DFT results

Calculations on the Mg2Cd3STe4(1 0 0) surface (Imm2) (6.7 Å thick layer) with HSEsol yield an electron affinity of 3.41 eV.
With r²SCAN, we obtain for K(Ba) (9-fold site) in Ba3SrPt2O9 (P-3m1) (substitution level 1/6) a unit-cell edge length a of 5.887 angstrom, a unit-cell edge length c of 7.434 angstrom, an avg. dopant–NN distance (9 neighbors) of 2.965 angstrom and a volumetric strain based on volume per atom of -0.372 %.
With vdW-DF-C09, we obtain for IrCo2NiGa4 (R-3m) an average DOS within approximately ±0.2 eV of the Fermi level of 0.541 states/eV per atom, a spin polarisation in the vicinity of the Fermi level of -22.99 % and a largest local magnetic moment (spin contribution) of 0.495 Bohr magnetons.
With BLYP, we obtain for the (10-10) surface of Be3N2 (P63/mmc) (4.9 Å film) a calculated band gap E_g of 2.83 eV. Experiment gives Be3N2 (Ia-3) a band gap of 3.8 eV (film, ellipsometry).
With PBEsol, we obtain for the NaBa2RuO6(1 1 0) surface (Fm-3m) (8.7 Å thick layer) a work function Φ of 4.55 eV.
Calculations on the LaRhPdGa2(1 0 0) surface (P4/nmm) (6.5 Å thick layer) with vdW-DF3-opt2 yield a work function Φ of 4.01 eV.
Calculations on neutral V(La) in double perovskite LiLa2SbO6 (40-atom simulation cell, with respect to the elemental phases) with r²SCAN+rVV10 yield a ΔE_f of 14.27 eV.
With r²SCAN+D3(BJ)+SOC, we obtain for Se(N) (next to 4 Hf, 1 Nb and 1 Zr) in HfZr3NbN5 (I4mm) (substitution level 1/25) (remark: doubtful: it includes the strain energy of another functional's geometry) a substitution energy of 4.40 eV.
With WC, we obtain for Cu(Au) in Mg2Y3Au2AgIn (Cm) (substitution level 1/6) an average DOS within approximately ±0.4 eV of the Fermi level of 0.686 states/eV per atom.
Calculations on a (100) film of PtB (about 8 Å thick) with PBEsol yield an average DOS within approximately ±0.2 eV of the Fermi level of 0.460 states/eV per atom.
Calculations on LaAg2Sn2 (I4/mmm) with HSE06 yield a calculated band gap E_g of 0.00 eV.
Calculations on the La2O(1 1 0) surface (P4/mmm) (5.1 Å thick layer) with HISS yield a calculated band gap E_g of 0.00 eV.
With LDA (VWN), we obtain for 1T-titanium disulphide an average DOS within approximately ±0.4 eV of the Fermi level of 0.272 states/eV per atom.
Calculations on CsCl-type neptunium monoarsenide with LDA (VWN) yield an average DOS within approximately ±0.4 eV of the Fermi level of 2.634 states/eV per atom, a spin polarisation in the vicinity of the Fermi level of 87.55 % and a largest local magnetic moment (spin contribution) of 3.516 Bohr magnetons. When NpAs (Fm-3m) is measured, the ordered moment is 2.5 μB (for Np, 4.2 K).
Calculations on U4ReOsAl6 (P-3m1) with PBEsol+SOC yield an average DOS within approximately ±0.4 eV of the Fermi level of 1.746 states/eV per atom, a largest local magnetic moment (spin contribution) of 1.610 Bohr magnetons and a maximum magnitude of the site-projected orbital moment of 1.102 Bohr magnetons.
Calculations on the RuRh4(10-11) surface (R-3m) (4.6 Å thick layer) with HSE06 yield an average DOS within approximately ±0.2 eV of the Fermi level of 1.073 states/eV per atom.
With HSE06, we obtain for neutral V(Tl) (10-fold site) in Sr5Tl3 (Fmmm) (Sr-rich case, periodic cell with 32 atoms) (remark: doubtful: it includes the strain energy of another functional's geometry) a ΔE_f of 0.37 eV.
With rMS-RPBEl, we obtain for neutral Ir(i) in Sr2ScIr4Ge3 (P-4m2) (30-atom simulation cell, with respect to the elemental phases) (remark: doubtful: it includes the strain energy of another functional's geometry) a ΔE_f of 1.91 eV.
Calculations on Cu3ZnAl2 (Imma) with PBEsol yield a V/N of 12.6 A^3/atom.
With PBEsol, we obtain for Ta(Sn) (site 1 of 2) in Ca2Sn3O8 (C2/m) (substitution level 1/6) a substitution energy of -2.52 eV.
Calculations on the Sr2Au2PAs(11-20) surface (P-6m2) (8.8 Å thick layer) with TASK yield an ionization potential of 3.45 eV.
With HSE06, we obtain for the YHf4Ru5(1 1 0) surface (P4/mmm) (6.9 Å thick layer) a calculated band gap E_g of 0.00 eV.
Calculations on the CaTiIr2Ge(1 0 0) surface (I-4m2) (6.0 Å thick layer) with r²SCAN+D3(BJ)+SOC yield an average DOS within approximately ±0.2 eV of the Fermi level of 0.526 states/eV per atom.
Calculations on Hg(Al) in PtPdAl (Pnma) (substitution level 1/8) with AM05 (remark: doubtful: it includes the strain energy of another functional's geometry) yield a substitution energy of 2.67 eV.
With HSE06, we obtain for a 2D sheet of Hf6Zr2Ti2Se19Cl a work function Φ of 4.91 eV.
With r²SCAN, we obtain for neutral V(Ni) (site 1 of 3) in Ni7Sn (P-6m2) (Ni-rich case, periodic cell with 24 atoms) a ΔE_f of 1.57 eV.
With r²SCAN, we obtain for Ir(Si) in ditantalum silicide (Ta2Si) (I4/mcm) (substitution level 1/8) a unit-cell edge length a of 6.210 angstrom, a unit-cell edge length c of 5.046 angstrom, an avg. dopant–NN distance (10 neighbors) of 2.632 angstrom and a volumetric strain based on volume per atom of 1.308 %.
Calculations on the MnFeSi(10-10) surface (P-62m) (16.4 Å thick layer) with HSE06 yield a magnetic moment of 1.83 Bohr magnetons per atom.
With PBEsol, we obtain for the CdHg2S3(1 0 0) surface (I-4m2) (6.2 Å thick layer) a specific surface energy of 0.34 J/m^2.
With HSE06, we obtain for Lu2TiO5 (Cmcm) a unit-cell edge length a of 4.003 angstrom, a lattice constant b of 10.77 angstrom, a unit-cell edge length c of 10.31 angstrom, a ρ_calc of 7.136 g/cc, a mean nearest-neighbour distance of 2.008 angstrom and a min. internuclear distance of 1.845 angstrom.
Calculations on Hf(Mo) in D019 MoCo3 (substitution level 1/6) with PBEsol yield an average DOS within approximately ±0.4 eV of the Fermi level of 0.945 states/eV per atom, a spin polarisation in the vicinity of the Fermi level of -1.40 %, a total spin magnetic moment of the cell of 2.024 Bohr magnetons and a largest local magnetic moment (spin contribution) of 0.166 Bohr magnetons.
Calculations on the YAu2Ga2(1 0 0) surface (P4/nmm) (8.5 Å thick layer) with PBEsol (remark: doubtful: the cells may differ in a second way, such as a distortion that only some of them made, so their differences needn't come from the stated change) yield a work function Φ of 4.07 eV.